DFT results

At the PBEsol level, YHg2Al2 (space group I4/mmm) (on the lattice of YAu2Al2) shows an electronic density of states near the Fermi level (within about 0.2 eV) of 0.252 states/eV per atom.
According to r2SCAN, monoclinic La2Pd4Pt2Al (space group C2/m) ([001] axis strained uniaxially by +2.4%) has a cell length a of 9.846 Å, a unit-cell edge length b of 5.710 Å, a cell length c of 6.371 Å, a D_calc of 10.77 g/cc, an average nearest-neighbour interatomic distance of 2.632 Å and a distance from platinum to the closest atom in its first coordination shell of 2.511 Å.
At the PBEsol level, CoSnAl2 (space group Cmcm) (on the lattice of CoGaAl2) shows a K_0 of 190 GPa.
According to HSE06, tetragonal Nb2Co3Al (space group P4/mmm) has a calculated bandgap of 0.00 eV.
According to PBEsol, rhombohedral Ga2B2P3Sb (space group R3m) ((0001) in-plane biaxial strain of +4.5%, no out-of-plane cell relaxation) has a calculated bandgap of 0.17 eV.
At the r2SCAN level, rhombohedral Hf4Co2Cu (space group R-3m) ([0001] axis strained uniaxially by +1.2%) shows a cell length a of 4.413 Å, a cell length c of 21.54 Å, a D_calc of 12.28 g/cc, an average nearest-neighbour interatomic distance of 2.651 Å, a distance from cobalt to the closest atom in its first coordination shell of 2.623 Å and a longest Co–X distance (X = first-shell neighbor) of 3.107 Å.
At the PBEsol level, tetragonal LuNiGa5 (space group P4/mmm) shows a volume of 16.3 Å^3/atom.
At the MACE-MPA-0 (machine-learned potential) level, hexagonal copper(I) chromite (CuCrO2) (space group P63/mmc) ((0001) plane strained biaxially by -0.75%) shows a strain energy per atom of 0.978 meV per atom and an avg. in-plane stress (+ = tension) of -1.845 GPa.
At the SOGGA level, monoclinic Ba2PbO2S2 (space group P21/m) (remark: doubtful: it includes the strain energy of another functional's geometry) shows a ΔE_f of -1.60 eV per atom.
At the PBEsol level, Ru3Co2 (space group I4/mmm) (+2.4% uniaxial strain along [001]) shows a volume of 12.3 Å^3/atom.
At the r²SCAN+D3(BJ)+SOC level, hexagonal titanium(IV) telluride (TiTe2) (space group P63/mmc) shows an electronic density of states near the Fermi level (within about 0.2 eV) of 0.365 states/eV per atom and a ΔE vs. 1T structure of 113.1 meV per atom.
According to HSE06, monoclinic InAlO2 (space group Cm) has an average O-site bond length (2 nearest neighbors) of 1.773 Å.
When PbO (P4/nmm) is measured, the smallest direct gap is 2.84 eV (300 K, optical absorption). According to HSEsol, massicot (plumbous oxide) has a calculated minimum direct band gap of 3.375 eV.
According to LDA, monoclinic MgAgScSe3 (space group Cm) (remark: doubtful: it includes the strain energy of another functional's geometry) has a ΔE_f of -0.99 eV per atom.
According to r2SCAN, orthorhombic MoInO4 (space group Cmmm) has a magnetic moment of 0.17 μ_B/atom.
At the HSE06 level, CaPt2ZnSi (space group P4/nmm) shows a calculated bandgap of 0.00 eV.
According to PBEsol, orthorhombic Na2CdSiSeS3 (space group Cmc21) has a volume of 21.1 Å^3/atom.
According to DD-PBE0, monoclinic C6H14N2 (space group P21/c) ((001) plane strained biaxially by +0.75%) has a calculated bandgap of 7.84 eV.
At the PBEsol level, trigonal Mg3Pd4Pb2 (space group P-3m1) shows a ΔE_f of -0.45 eV per atom.
According to PBEsol, tetragonal Ti2Co4GaAl (space group P4/mmm) has a ΔE_f of -0.52 eV per atom.
At the HSE06 level, orthorhombic Al4InP2Sb3 (space group Imm2) ([001] axis strained uniaxially by +0.75%) shows a cell length a of 4.188 Å, a unit-cell edge length b of 21.06 Å, a cell length c of 6.015 Å, a D_calc of 4.068 g/cc, an average nearest-neighbour interatomic distance of 2.491 Å and a distance from aluminum to the closest atom in its first coordination shell of 2.375 Å.
Measurements on WSi2 (C11 tetragonal, I4/mmm) find a formation enthalpy of -22 kcal/mol. According to WC, orthorhombic tungsten silicide (WSi2) (space group Cmcm) (remark: doubtful: it includes the strain energy of another functional's geometry) has a ΔE_f of -0.13 eV per atom.
At the PBEsol level, monoclinic Sr2HgPBi (space group P21/m) shows a K_0 of 31 GPa.
At the r2SCAN level, rhombohedral BaSrRhGe (space group R3m) shows an electronic density of states near the Fermi level (within about 0.2 eV) of 0.918 states/eV per atom and an average v_F of 2.751 10⁵ m/s.